{"compound": "WMo2Al8", "space_group": "#12", "method": "r2SCAN+SOC", "density of states N(E) averaged over approximately EF ± 0.4 eV [states/eV per atom]": 0.170}
{"compound": "ScV2B6", "space_group": "#191", "method": "r²SCAN", "unit-cell edge length a [Å]": 5.239, "unit-cell edge length c [Å]": 3.181}
{"compound": "(0 1 0) HfTi7N4 surface", "space_group": "#44", "system": "thickness t = 10.4 Å", "method": "HSE06", "theoretical E_gap [eV]": 0.00}
{"compound": "Nb5Cr4Al", "space_group": "P4/mmm", "system": "(110) surface, 8.8 Å film", "method": "HISS", "theoretical E_gap [eV]": 0.00}
{"compound": "Hf2Ru", "space_group": "#123", "method": "HISS", "theoretical E_gap [eV]": 0.00}
{"compound": "V2Pt2S3Se5", "space_group": "#8", "system": "phosphorus substitutional on sulfur (P_S) (site 2 of 3), 1 of 6 replaced", "method": "r2SCAN+D3(BJ)", "unit-cell edge length a [Å]": 23.64, "b lattice parameter [Å]": 3.527, "unit-cell edge length c [Å]": 5.845, "doped-site bond distance d_avg, averaged over the 3 nearest neighbours [Å]": 2.383, "ΔV_atom/V_atom [%]": -1.192}
{"compound": "HfZr6In", "space_group": "#187", "system": "neutral interstitial indium (In_i), 24-atom supercell", "method": "r²SCAN", "density of states N(E) averaged over approximately EF ± 0.4 eV [states/eV per atom]": 0.969}
{"compound": "nickel disilicide (NiSi2)", "space_group": "#139", "system": "neutral nickel vacancy defect (Vac_Ni), -0.75% biaxial strain in the (001) plane, 24-atom supercell", "method": "LDA", "density of states N(E) averaged over approximately EF ± 0.4 eV [states/eV per atom]": 0.287}
{"compound": "Hf5Ru4Zn", "space_group": "#123", "method": "r2SCAN+SOC", "density of states N(E) averaged over approximately EF ± 0.2 eV [states/eV per atom]": 0.175}
{"compound": "MgZn3STe3", "space_group": "#6", "method": "MACE-MPA-0 (machine-learned potential)", "cell volume per atom [Å³/atom]": 28.3}
{"compound": "Co6BPb2", "space_group": "Fm-3m", "method": "PBEsol", "theoretical E_gap [eV]": 0.00}
{"compound": "MgY3Pd2CuAl2", "space_group": "#38", "system": "neutral copper antisite on the palladium site (Cu_Pd), 36-atom cell, chemical potentials of the pure elements", "method": "BLYP", "remark": "doubtful: it includes the strain energy of another functional's geometry", "formation energy E_f [eV]": 1.32}
{"compound": "La3MnGaS7", "space_group": "P63", "method": "PBEsol", "remark": "not the ground state", "elastic constant C44 [GPa]": 35.66, "highest spin magnetic moment among all atomic sites [Bohr magnetons]": 4.177, "Poisson's ratio νH in the Hill approximation": 0.290, "isotropic aggregate VP [km/s]": 4.600, "S-wave velocity of the polycrystalline material [km/s]": 2.501, "Debye temperature ΘD from the average sound velocity [K]": 296.3}
{"compound": "(1 0 0) Ta4WC5 surface", "space_group": "#12", "system": "thickness t = 4.5 Å", "method": "r²SCAN", "work function [eV]": 4.37}
{"compound": "Cs2GeBr5I", "space_group": "#107", "method": "r²SCAN", "CBM effective mass [m0]": 0.39}
{"compound": "Ca4Ag3Bi", "space_group": "#166", "method": "r²SCAN", "E_f [eV atom⁻¹]": -0.48}
{"compound": "Au5Ag2Cu", "space_group": "#12", "system": "neutral copper vacancy defect (Vac_Cu), 32-atom supercell", "method": "r²SCAN", "mean outward NN displacement Δr around the defect [Å]": -0.010, "maximum atomic displacement in the host lattice [Å]": 0.027}
{"compound": "CrCo2Zn2", "space_group": "#139", "system": "neutral hydrogen interstitial (H_i), 25-atom cell, chemical potentials of the pure elements", "method": "PBEsol", "formation energy E_f [eV]": 0.00}
{"compound": "AgAlO2", "space_group": "Pna21", "system": "(100) surface, 13.4 Å film", "experiment": "bulk AgAlO2 (Pna21): band gap = 2.8 eV (powder)", "method": "PBEsol", "theoretical E_gap [eV]": 0.49}
{"compound": "Ba5InGa2", "space_group": "#140", "system": "neutral gallium antisite on the indium site (Ga_In), 32-atom supercell", "method": "r²SCAN", "mean outward NN displacement Δr around the defect [Å]": -0.115, "maximum atomic displacement in the host lattice [Å]": 0.387}
{"compound": "Ba2Au3Zn4Sn", "space_group": "#21", "system": "neutral tin antisite on the gold site (Sn_Au) (4-fold site), 30-atom supercell", "method": "r²SCAN", "density of states N(E) averaged over approximately EF ± 0.4 eV [states/eV per atom]": 0.445}
{"compound": "CdZnSSe", "space_group": "#115", "system": "phosphorus substitutional on sulfur (P_S), 1 of 8 replaced", "method": "PBEsol", "energy of substitution [eV]": 2.19}
{"compound": "Au4In3SnSb4", "space_group": "#8", "method": "r2SCAN+SOC", "density of states N(E) averaged over approximately EF ± 0.4 eV [states/eV per atom]": 0.368}
{"compound": "AlB2As3", "space_group": "#156", "method": "PBEsol", "theoretical energy gap between occupied and unoccupied states [eV]": 0.106, "theoretical maximum gap around the Fermi energy [eV]": 0.222}